Calculated properties

When Sc4In in I4/mmm is calculated with r²SCAN, the mean atomic volume is 24.3 Å^3/atom.
We ran r²SCAN+rVV10 on Ag3SeAt in P2_1 and found that its mean atomic volume is 25.1 Å^3/atom.
We ran r²SCAN on YSc2NiCu2Al3 in Amm2 and found that its mean atomic volume is 17.2 Å^3/atom.
When Na2In2(HPO4)4·H2O in P-1 is calculated with r²SCAN, the mean atomic volume is 11.3 Å^3/atom.
When V3Co5 in Cmmm is calculated with r²SCAN, the mean atomic volume is 11.5 Å^3/atom.
When K2Th(BO3)2 in R-3m is calculated with r²SCAN, the mean atomic volume is 14.7 Å^3/atom.
When YTi2Pd8 in C2/m is calculated with r²SCAN, the mean atomic volume is 16.0 Å^3/atom.
We ran r²SCAN on La21Fe8C12Sb7 in Fm-3m and found that its mean atomic volume is 23.5 Å^3/atom. When it is measured, the volume is 23.02 Å³/atom (293 K, diffraction).
We ran r²SCAN+rVV10 on CaZnPBr in R-3m and found that its mean atomic volume is 23.4 Å^3/atom.
We ran r²SCAN+rVV10 on C8H10F2N6O3 in P-1 and found that its mean atomic volume is 8.7 Å^3/atom.
We ran r²SCAN on HfNiAu in I4mm and found that its mean atomic volume is 16.1 Å^3/atom.
We ran r²SCAN+U+rVV10 on TiNbI6 in C2/m and found that its mean atomic volume is 36.9 Å^3/atom.
When K2U2PuTe6 in C2/m is calculated with r²SCAN+rVV10, the mean atomic volume is 38.8 Å^3/atom.
When NbW2MoS8 in Pmm2 is calculated with r²SCAN+rVV10, the mean atomic volume is 18.4 Å^3/atom.
When Zr-umbite (K2ZrSi3O9·H2O) is calculated with r²SCAN, the mean atomic volume is 13.7 Å^3/atom.
We ran r²SCAN+rVV10 on RbNiPuSe3 in P21/m and found that its mean atomic volume is 28.7 Å^3/atom.
When Ba5Ga6 in P6_3/mcm is calculated with r²SCAN, the mean atomic volume is 34.6 Å^3/atom.
When MnScInTe3 in Cmcm is calculated with r²SCAN+rVV10, the mean atomic volume is 29.1 Å^3/atom.
We ran r²SCAN on Ti5Pd9P7 in Amm2 and found that its mean atomic volume is 14.5 Å^3/atom.
When Cs(Cl2)(NO3)2 in P-1 is calculated with r²SCAN, the mean atomic volume is 19.3 Å^3/atom.
When Ag4MgF7 in C2/m is calculated with r²SCAN, the mean atomic volume is 13.2 Å^3/atom.
We ran r²SCAN+U on FeOF in P41212 and found that its mean atomic volume is 11.1 Å^3/atom.
We ran r²SCAN+rVV10 on Na2TlCu2Cl6 in P-1 and found that its mean atomic volume is 24.3 Å^3/atom.
When As3Se2 in R-3m is calculated with r²SCAN+rVV10, the mean atomic volume is 22.4 Å^3/atom.